First-principles data

At the GGA-PBEsol level, Ge3Si (P3m1) (-1.5% biaxial strain in the (0001) plane) shows a perpendicular strain ε_⊥ along the (0001) normal of 0.557 %.
At the EAM (force field) level, WMo2 (#69) (+2% (100) biaxial strain, out-of-plane dimension fixed) shows a strain-induced change in total energy of 24.90 meV per atom and an average in-plane stress (σ_xx + σ_yy)/2 (tensile > 0) of 12.06 GPa.
At the HSE level, Ba2TiRuO6 (#123) (+1.5% (100) biaxial strain, out-of-plane dimension fixed) (remark: doubtful) shows a magnetic moment of 0.01 μ_B/atom.
At the GGA-PBEsol level, CsCl-type YMg (remark: without LO-TO splitting) shows a top zone-centre optical mode of 229 cm⁻¹.
At the GGA-PBEsol level, lanthanum lutetium oxide (#167) shows a ΔH_f of -3.64 eV/atom.
According to RPBE, ordered NbAs0.5P0.5 (#44) ((001) biaxial strain, ε = +1%) has a calculated energy gap of 0.00 eV.
At the GGA-PBEsol level, alpha-PbO2-type tin(IV) oxide (#60) shows an elastic-constant Debye temperature T_D of 495.6 K. Experimentally, SnO2 (P42/mnm) has a Debye temperature of 555 K (single crystal, from elastic constants, from ultrasonic elastic constants).
At the GGA-PBEsol level, Ga2InBi3 (#164) shows a mean atomic volume of 26.4 Å^3/atom.